Simulation summary

[r²SCAN] Mn2C in I4/mcm: mean atomic volume = 9.5 Å^3/atom
[r²SCAN] Cd3Ag2Au4 in C2/m, (010) biaxial strain, ε = -1.6%: mean atomic volume = 18.5 Å^3/atom
[DFT-LDA] Ni2Ir2Ge3Si in Pm, (010) biaxial strain, ε = -1.5%: mean atomic volume = 13.8 Å^3/atom
[rev-vdW-DF2] ordered Sn2.5Si0.5C2 in R3m: mean atomic volume = 17.3 Å^3/atom
[SevenNet-l3i5 (machine-learned potential)] Co2As in I4/mmm: mean atomic volume = 13.3 Å^3/atom [experiment: Co2As (P-62m): volume = 12.40 Å³/atom (diffraction)]
[LAK] AgCs2SbF6 in Fm-3m: mean atomic volume = 20.0 Å^3/atom
[GGA-PBEsol] NiMo2W2 in P1 (remark: doubtful: it relaxed to a cell whose proportions differ from the given one's by over 8%): mean atomic volume = 14.7 Å^3/atom
[r²SCAN] Ag5SbS4 in C2/m, -2% uniaxial deformation along [100]: mean atomic volume = 20.1 Å^3/atom [experiment: unstrained Ag5SbS4 (Cmc21): volume = 20.80 Å³/atom (diffraction)]
[MACE-MPA-0 (machine-learned potential)] UCs2O2Cl4 in C2/m: mean atomic volume = 31.6 Å^3/atom [experiment: volume = 28.58 Å³/atom (100 K, diffraction)]
[PET-OMat-S (machine-learned potential)] AlIn2N2As in P3m1: mean atomic volume = 17.8 Å^3/atom
[GGA-PBEsol] Sn4SiCGe4 in P1, (001) biaxial strain, ε = -0.5%: mean atomic volume = 23.6 Å^3/atom
[r²SCAN] Al2Ti2HfN5 in R-3m: mean atomic volume = 9.5 Å^3/atom